ordered NaTa0.5Nb0.5O3 (space group P4/mmm, #123), -1% biaxial strain in the (001) plane
functional: HSE06@PBE
calculated E_g^dir: 3.877 eV

ordered TiGe0.5Si0.5 (space group C222, #21)
functional: PET-MAD-S 1.6 (machine-learned potential)
lowest ω_opt(Γ) (< 0 if imaginary): -132.4 cm^-1

HgSnAsBi (space group R3m, #160), at 4 GPa
functional: optB88-vdW
volume per atom: 32.1 A^3/atom

CaN2 (space group I4/mmm, #139)
functional: r2SCAN
mean density of states in a window of roughly ±0.2 eV centred on E_F: 0.446 states/eV per atom
Fermi-surface average of v_F: 5.444 10⁵ m/s

CO2 (space group P6222, #180)
functional: PW91
volume per atom: 8.3 A^3/atom
experimental value: CO2 (Pa-3): volume 14.82 Å³/atom (150 K, diffraction)

Mn2InCrO5 (space group P63/mmc)
functional: PBE+U
magnetic moment per atom: 1.44 μB/atom

ordered Hf0.5Zr0.5Cl4 (space group P2, #3), -0.75% biaxial strain in the (001) plane
functional: PBE+D3(BJ)
volume per atom: 27.1 A^3/atom

ordered Cd0.5Mg0.25Zn0.25Se (space group P2221, #17)
functional: PBE+D3
hole effective mass m_h* harmonically averaged over directions: 0.288 m_e

Ga3Ge2 (space group P4/mbm, #127)
functional: PET-OMat-S (machine-learned potential)
compression modulus: 51 GPa

TiNb3CN3 (space group P4/mmm)
functional: r2SCAN
length of lattice vector a: 4.392 angstrom
lattice constant c: 4.394 angstrom
density: 7.457 g/cm³
⟨d_NN⟩: 2.196 angstrom
shortest Nb–neighbor distance in the first coordination shell: 2.196 angstrom
longest Nb bond length in the first coordination shell: 2.197 angstrom

Rh2CoNiAl4 (space group P4/mmm)
functional: PBEsol
E_form: -0.83 eV atom⁻¹

TiSrO3 (space group Imma, #74)
functional: PET-OMat-S (machine-learned potential)
volume per atom: 12.2 A^3/atom
experimental value: TiSrO3 (Pm-3m): volume 11.91 Å³/atom (diffraction)